Q: What does HSE06 give for a neutral P-on-Al antisite defect in hexagonal Na₃Ca₃AlP₄ (P6₃mc) (44-atom host supercell)?
A: The calculated max. energy gap near EF is 0.621 eV and the calculated HOMO-LUMO energy gap ΔEHL is 0.435 eV.

Task: estimate the PBEsol result for a neutral Te-on-Se antisite defect (site 2 of 2) in tetragonal Cd₄Se₃Te (P4̄m2) (32-atom host supercell).
Answer: calculated max. energy gap near EF 0.412 eV and calculated HOMO-LUMO energy gap ΔEHL 0.412 eV

Task: estimate the r2SCAN+D3(BJ) result for a Zr-on-Mg substitution in wurtzite magnesium selenide (1/36 substitution).
Answer: calculated max. energy gap near EF 2.907 eV and calculated HOMO-LUMO energy gap ΔEHL 0.377 eV
As measured, undoped MgSe (zinc blende, F-43m) has a band gap of 4.05 eV (300 K).

Task: estimate the HSE06 result for tetragonal STO (I4/mcm).
Answer: calculated max. energy gap near EF 3.395 eV and calculated HOMO-LUMO energy gap ΔEHL 3.395 eV
Experiment gives it a band gap of 3.26 eV (perovskite, single crystal, 3 K, optical absorption).

Task: estimate the PBEsol result for a Si-on-P substitution (site 2 of 3) in trigonal GaAl₅P₆ (P31m) (1/18 substitution).
Answer: calculated max. energy gap near EF 1.318 eV and calculated HOMO-LUMO energy gap ΔEHL 0.000 eV

Q: What does LDA give for trigonal Cd₅ZnSe₆ (P3m1)?
A: The calculated max. energy gap near EF is 0.333 eV and the calculated HOMO-LUMO energy gap ΔEHL is 0.333 eV.

Q: What does r²SCAN give for a Se-on-Te substitution (next to 2 Cd and 2 Mg) in tetragonal Mg₃CdTe₄ (P4̄m2) (1/16 substitution)?
A: The calculated max. energy gap near EF is 2.365 eV and the calculated HOMO-LUMO energy gap ΔEHL is 2.365 eV.
Experiment gives Mg3CdTe4 (alloy, F-43m) a band gap of 2.8 eV (film).

Q: What does DD-RSH-CAM give for a neutral F-site vacancy in tetragonal Sr₂ScO₃F (P4/nmm) (28-atom host supercell)?
A: The calculated max. energy gap near EF is 2.944 eV, the calculated HOMO-LUMO energy gap ΔEHL is 2.023 eV, the total magnetic moment per cell is 1 μ_B and the maximum atom-resolved spin moment is 0.032 μ_B.
When undoped Sr2ScO3F (K2MgF4-type layered perovskite, I4/mmm) is measured, the band gap is 5.38 eV (powder, diffuse reflectance spectroscopy).

Q: What does HSE06 give for a neutral Au-on-Sc antisite defect in monoclinic BaScAuSe₃ (P2₁/m) (24-atom host supercell)?
A: The calculated max. energy gap near EF is 0.447 eV.

Task: estimate the PBEsol result for a Ca-on-Mg substitution in monoclinic MgCdZnO₃ (C2/m) (1/6 substitution).
Answer: calculated max. energy gap near EF 0.674 eV and calculated HOMO-LUMO energy gap ΔEHL 0.674 eV

Task: estimate the TASK result for Sn substituting for As in As2S5 (C2/c) (1 in 8).
Answer: calculated max. energy gap near EF 1.041 eV and calculated HOMO-LUMO energy gap ΔEHL 0.611 eV
Measurements on undoped As2S5 (amorphous) find an optical gap of 2.2 eV (optical absorption edge).

Q: What does r2SCANh give for a W-on-Ge substitution (site 2 of 2) in orthorhombic GeS₂ (germanium(IV) sulfide) (Fdd2) (1/12 substitution) (remark: doubtful)?
A: The calculated max. energy gap near EF is 1.220 eV.
In experiments on undoped GeS2 (amorphous), the optical gap is 3.2 eV (298 K, approximate).

Q: What does DD-RSH-CAM give for a Rh-on-Ge substitution in spinel nickel germanate (1/4 substitution) (remark: doubtful)?
A: The calculated max. energy gap near EF is 2.253 eV, the calculated HOMO-LUMO energy gap ΔEHL is 2.253 eV, the total magnetic moment per cell is 15 μ_B and the maximum atom-resolved spin moment is 1.800 μ_B.

Q: What does EV93 give for a Pt-on-Au substitution in monoclinic RbAuCl₄ (rubidium tetrachloroaurate) (C2/c) (1/6 substitution) (remark: doubtful)?
A: The calculated max. energy gap near EF is 1.479 eV.
As measured, undoped RbAuCl4 (layered ABX4 type, monoclinic, C2/c) has an optical gap of 2.37 eV (powder absorption spectroscopy).

Task: estimate the HSE06 result for Br substituting for O (next to 1 W) in wolframite-type MgWO4 (P2/c) (1 in 16).
Answer: calculated max. energy gap near EF 2.291 eV, calculated HOMO-LUMO energy gap ΔEHL 1.986 eV and total magnetic moment per cell 1 μ_B
Experiment gives undoped MgWO4 (wolframite, monoclinic, P2/c) a band gap of 4.06 eV.

Q: What does HSE06 give for a Hf-on-Ga substitution in tetragonal Ga₂Se₂Te (I4₁md) (1/12 substitution)?
A: The calculated max. energy gap near EF is 1.847 eV and the calculated HOMO-LUMO energy gap ΔEHL is 0.000 eV.

Task: estimate the PBEsol result for a Ge-on-As substitution (next to 4 Al) in hexagonal GaAl₂As₃ (P6₃mc) (1/24 substitution) (remark: doubtful: the moment doesn't fit the electron count, so bands are partly filled on this k-mesh).
Answer: calculated max. energy gap near EF 0.713 eV and calculated HOMO-LUMO energy gap ΔEHL 0.000 eV

Q: What does HSE12 give for an Al-on-In substitution in rhombohedral InGeTe (R3̄m) (1/8 substitution)?
A: The calculated max. energy gap near EF is 0.307 eV and the calculated HOMO-LUMO energy gap ΔEHL is 0.307 eV.

Task: estimate the HSE06 result for a neutral Ga-site vacancy (next to 2 As and 2 P) in orthorhombic Ga₂Al₂PAs₃ (Pmm2) (32-atom host supercell).
Answer: calculated max. energy gap near EF 1.144 eV, calculated HOMO-LUMO energy gap ΔEHL 0.000 eV and maximum atom-resolved spin moment 0.238 μ_B

Q: What does DD-r2SCANH give for monoclinic Sr₂Bi₂O₂Te₃ (C2/m)?
A: The calculated max. energy gap near EF is 1.476 eV and the calculated HOMO-LUMO energy gap ΔEHL is 1.476 eV.

Q: What does r2SCAN+D3(BJ) give for Ga substituting for Zn in Cu2ZnSiSe4 (I-42m) (1 in 4)?
A: The calculated max. energy gap near EF is 0.276 eV and the calculated HOMO-LUMO energy gap ΔEHL is 0.000 eV.
Experimentally, undoped Cu2ZnSiSe4 (wurtz-stannite, Pmn21) has a band gap of 2.15 eV (indirect, E perpendicular to c, extrapolated to 0 K).

Task: estimate the r²SCAN result for a Ga-on-Zn substitution (site 2 of 2) in trigonal CaZn₂O₃ (P3m1) (1/8 substitution).
Answer: calculated max. energy gap near EF 1.450 eV and calculated HOMO-LUMO energy gap ΔEHL 0.000 eV

Task: estimate the mBEEF result for a neutral I vacancy in HPbOI (C2/m) (32-atom cell).
Answer: calculated max. energy gap near EF 2.374 eV and calculated HOMO-LUMO energy gap ΔEHL 0.000 eV

Task: estimate the HISS result for S substituting for O (site 2 of 3) in LiLa2MoO6 (P21/c) (1 in 24).
Answer: calculated max. energy gap near EF 2.760 eV, calculated HOMO-LUMO energy gap ΔEHL 2.760 eV, total magnetic moment per cell 4 μ_B and maximum atom-resolved spin moment 0.588 μ_B